Computed values

Calculations on rock-salt tin(II) selenide (Fm-3m, #225) with PBEsol yield a mean atomic volume of 26.2 Å^3/atom. In experiments on SnSe (Fm-3m), the volume is 27.27 Å³/atom (diffraction).
With PBEsol, we obtain for the Au-Ag-Hg compound AuAgHg<sub>2</sub> (Fm-3m, #225) (at the lattice parameters of AuAgGa<sub>2</sub>) a near-Fermi-level density of states (DOS, window half-width ≈ 0.2 eV) of 0.247 states/eV per atom and a ⟨v<sub>F</sub>⟩ of 14.20 10⁵ m/s.
Calculations on the magnesium zinc oxide Mg<sub>3</sub>Zn<sub>5</sub>O<sub>8</sub> (P3m1, #156) (P3m1 site ordering, fraction of unlike pairs = 38%) with HSE03 yield a calculated energy gap of 2.79 eV.
With rSCAN, we obtain for an isolated sheet of molybdenum(IV) telluride (MoTe<sub>2</sub>) (remark: doubtful: it includes the strain energy of another functional's geometry) an E<sub>form</sub> of -0.30 eV per atom.
With rev-vdW-DF2, we obtain for an isolated sheet of SnGeSb<sub>4</sub>Te<sub>8</sub> an electron effective mass m* of 0.10 mₑ.
With revPBE, we obtain for AlB2-type zirconium boride (P6/mmm, #191) (remark: without LO-TO splitting) a highest phonon wavenumber at q = 0 (without LO–TO splitting) of 762 cm^-1.
Calculations on YScInN3 (P-3m1) (+3% biaxial strain in the (0001) plane) with PBE yield a mean atomic volume of 13.7 Å^3/atom.
With PBE, we obtain for NaLaSn2O6 (Fm-3m) (at 12 GPa) a Hill-averaged shear modulus G<sub>H</sub> of 98.61 GPa, a modulus of elasticity (Hill average) of 255.3 GPa, a single-crystal elastic constant C11 of 392.4 GPa, a single-crystal elastic constant C12 of 114.3 GPa and a single-crystal elastic constant C44 of 78.12 GPa.
Calculations on the molybdenum nickel silicide MoNiSi (F-43m, #216) with PBE yield a volumetric mass density of 6.901 g/cm3, a mean NN distance of 2.426 Å, a unit-cell parameter a of 5.603 Å and an avg. NN distance at the Mo site (4 neighbors) of 2.426 Å.
With PBE, we obtain for MgCl2 (P42/mnm) (+1% biaxial strain in the (001) plane) an electron effective mass m* of 0.38 mₑ.
With PBE, we obtain for the barium zirconium niobium oxide Ba<sub>2</sub>ZrNbO<sub>6</sub> (P4/mmm, #123) a near-Fermi-level density of states (DOS, window half-width ≈ 0.2 eV) of 0.216 states/eV per atom.
Calculations on the titanium molybdenum nitride Ti<sub>2</sub>MoN<sub>3</sub> (P-3m1, #164) with PBE yield a mean atomic volume of 9.8 Å^3/atom.
With r2SCAN, we obtain for the titanium molybdenum tin sulfide TiMo<sub>2</sub>SnS<sub>8</sub> (C2/m, #12) ((001) plane strained biaxially by +1.6%) a mean atomic volume of 21.1 Å^3/atom.
Calculations on ruthenium metal (Ru) (biaxially strained by -2.4% in the (10-10) plane, cell otherwise fixed) with rSCAN yield a near-Fermi-level density of states (DOS, window half-width ≈ 0.2 eV) of 0.738 states/eV per atom and a ⟨v<sub>F</sub>⟩ of 7.361 10⁵ m/s.
With LDA, we obtain for an isolated sheet of Sc<sub>2</sub>Ge<sub>2</sub>Se<sub>5</sub> (under an in-plane biaxial strain of +2%) (remark: doubtful) a hole effective mass m<sub>h</sub>* harmonically averaged over directions of 0.433 mₑ.
Calculations on InBAlN3 (P21) (-3.6% uniaxial strain along [010]) with revTPSS yield a calculated minimum direct band gap of 2.471 eV.
With PET-MAD-S 1.6 (machine-learned potential), we obtain for Ga<sub>2</sub>NP (Pmc2<sub>1</sub>, #26) a Hill-averaged shear modulus G<sub>H</sub> of 69.26 GPa, a modulus of elasticity (Hill average) of 174.0 GPa, a Poisson's ratio ν<sub>H</sub> in the Hill approximation of 0.256, a hardness (Vickers, empirical estimate) of 10.46 GPa, a longitudinal sound velocity v<sub>l</sub> (polycrystalline) of 6.515 km/s and a transverse elastic wave velocity in the polycrystal of 3.730 km/s.
With PBE+U, we obtain for EuGe<sub>6</sub>C<sub>8</sub> (Imm2, #44) a maximum local spin moment of 6.680 Bohr magnetons.
With PBEsol, we obtain for HfNb2ZrSi4 (Pmmm) (at 10 GPa) a mean atomic volume of 15.3 Å^3/atom.
With GW (G0W0@PBE), we obtain for the strontium magnesium phosphide SrMg<sub>2</sub>P<sub>2</sub> (P-3m1, #164) a calculated energy gap of 2.32 eV.
With PET-OMat-S (machine-learned potential), we obtain for TiSiC2 (Cm) (-1.2% biaxial strain in the (001) plane) a mean atomic volume of 11.7 Å^3/atom.
With PBEsol, we obtain for LuScTa2O8 (P2) an E<sub>form</sub> of -3.34 eV per atom.
With rigid-ion Morse (force field), we obtain for BST 50/50 (BaSrTi<sub>2</sub>O<sub>6</sub>) (Fm-3m, #225) (remark: without LO-TO splitting) a highest phonon wavenumber at q = 0 (without LO–TO splitting) of 812 cm^-1.
Calculations on trigonal Te (P3221) (+1.6% uniaxial strain along [1-100]) with SevenNet-l3i5 (machine-learned potential) (remark: without LO-TO splitting) yield a highest phonon wavenumber at q = 0 (without LO–TO splitting) of 102 cm^-1. Experiment gives unstrained Te (P3221) a highest zone-centre phonon of 142 cm⁻¹ (Raman).
Calculations on Mo6NiSe8 (R-3) with PBE yield a magnetization M of 0.05 μ_B/atom.
Calculations on an isolated sheet of strontium zirconium telluride SrZrTe<sub>6</sub> (under an in-plane biaxial strain of +0.75%) with AM05 yield a near-Fermi-level density of states (DOS, window half-width ≈ 0.2 eV) of 0.401 states/eV per atom.
With PET-OMat-S (machine-learned potential), we obtain for a sheet of HfTaS2Te2 (-0.5% biaxial strain in its plane) an E(ε) − E(0) of 0.435 meV/atom and an average in-plane stress σ<sub>2D</sub> (+ tensile, − compressive) of -0.371 N/m.
With PBE, we obtain for W3MoSe8 (Pmm2) (+4.5% biaxial strain in the (010) plane) an electron effective mass m* of 0.55 mₑ.
Calculations on Al2PSb (R3m) (at 6 GPa) with PBEsol yield a lowest optical phonon frequency at Γ (imaginary shown as negative) of 54.36 cm^-1.
With PBE, we obtain for the Zr-Hf-Nb compound ZrHf<sub>2</sub>Nb (Pmm2, #25) a volumetric mass density of 10.44 g/cm3, a mean NN distance of 2.996 Å, a unit-cell parameter a of 3.051 Å, a cell length b of 5.059 Å, a lattice parameter c of 5.578 Å and an avg. NN distance at the Zr site (12 neighbors) of 3.134 Å.
Calculations on the Ni-Fe compound NiFe (R-3m, #166) with optB88-vdW (remark: doubtful: it includes the strain energy of another functional's geometry) yield an E<sub>form</sub> of 0.04 eV per atom.
With LDA, we obtain for Ga<sub>4</sub>S<sub>3</sub>Se<sub>3</sub> (P2/m, #10) (at the lattice parameters of Al<sub>4</sub>S<sub>3</sub>Se<sub>3</sub>) (remark: doubtful) a near-Fermi-level density of states (DOS, window half-width ≈ 0.2 eV) of 0.203 states/eV per atom.